DFT results

Ti3 Zn1 (Pmm2, orthorhombic) by DFT-PBEsol => atomic volume 15.8 Å^3/atom
Pt4 Sr1 Zr1 (F-43m, cubic) by DFT-PBEsol => atomic volume 18.2 Å^3/atom
In2 N1 Sb1 (P3m1, trigonal) by WC => atomic volume 22.4 Å^3/atom
Ni1 Pt1 Si1 (F-43m, cubic), at p = 20 GPa by AM05 => atomic volume 13.1 Å^3/atom
Ru9Rh (P-6m2), +1.2% biaxial strain in the (0001) plane by DFT-PBEsol => atomic volume 13.6 Å^3/atom
Al1 In1 Mg2 O5 (P6_3/mmc, hexagonal) by DFT (r2SCAN) => atomic volume 11.3 Å^3/atom
TiTaRu2 (Fm-3m), at 6 GPa by revPBE => atomic volume 15.2 Å^3/atom
Ba1 Mn1 O4 Sm1 (Aem2, orthorhombic) by PBE+U => atomic volume 14.5 Å^3/atom
MgTa2O6 (P42/mnm), +2.4% uniaxial strain along [001] by PET-MAD-S 1.6 (machine-learned potential) => atomic volume 11.5 Å^3/atom; vs experimental value: unstrained MgTa2O6 (P42/mnm): volume = 11.38 Å³/atom (diffraction)
Ba1 Hf2 O6 Pb1 (P4/mmm, tetragonal) by DFT-PBEsol => atomic volume 14.1 Å^3/atom
L12 TaCo3 (Pm-3m, cubic) by DFT-PBE => atomic volume 12.0 Å^3/atom; vs experimental value: volume = 12.36 Å³/atom (diffraction)
orthorhombic platinum monosilicide by DFT (LDA) => atomic volume 14.7 Å^3/atom; vs experimental value: volume = 14.79 Å³/atom (diffraction)
InGaAs2 (P3m1) by vdW-DF-cx => atomic volume 26.4 Å^3/atom
gallium monosulfide (GaS) (R-3m, rhombohedral) by SevenNet-0+D3(BJ) (machine-learned potential) => atomic volume 21.7 Å^3/atom; vs experimental value: GaS (P63/mmc): volume = 21.57 Å³/atom (diffraction)
Al3 In1 (Pm-3m, cubic), (111) biaxial strain, ε = +1.5% by MACE-MPA-0 (machine-learned potential) => atomic volume 19.1 Å^3/atom
Ag (Fm-3m), at 2.5 GPa by DFT-PBE => atomic volume 17.4 Å^3/atom; vs experimental value: Ag (Fm-3m) at ambient pressure: volume = 17.06 Å³/atom (diffraction)
manganese disulphide (MnS2) (Pa-3, cubic), FM ordering by DFT-PBEsol => atomic volume 13.4 Å^3/atom
Co1 Cu1 Pt1 (P3m1, trigonal) by DFT-PBEsol => atomic volume 12.6 Å^3/atom
thortveitite-type cadmium diarsenate, (001) biaxial strain, ε = -0.75% by PET-MAD-S 1.6 (machine-learned potential) => atomic volume 13.7 Å^3/atom; vs experimental value: unstrained Cd2As2O7 (C2/m): volume = 13.55 Å³/atom (293 K, diffraction)
YLuSe2F2 (R-3m), +0.8% biaxial strain in the (0001) plane by DFT-PBEsol => atomic volume 20.4 Å^3/atom
Mg5SSe4 (I-4m2) by PET-OMAD-S (machine-learned potential) => atomic volume 25.4 Å^3/atom
rutile-type tungsten(IV) oxide by DFT-PBE => atomic volume 11.2 Å^3/atom; vs experimental value: WO2 (P21/c): volume = 11.09 Å³/atom (diffraction)
L12 SnNi3 (Pm-3m) by DFT-PBE => atomic volume 13.0 Å^3/atom; vs experimental value: volume = 13.03 Å³/atom (diffraction)
O6 Sc1 Y3 (Cmc2_1, orthorhombic) by DFT-PBEsol => atomic volume 13.2 Å^3/atom